Calculated properties

- magnesite (MgCO3) (R-3c): rVV10, Reuss's bound, as under hydrostatic pressure bulk modulus K 109 GPa [experiment: bulk modulus 107 GPa (calcite structure, powder, 300 K, high-pressure energy-dispersive XRD)]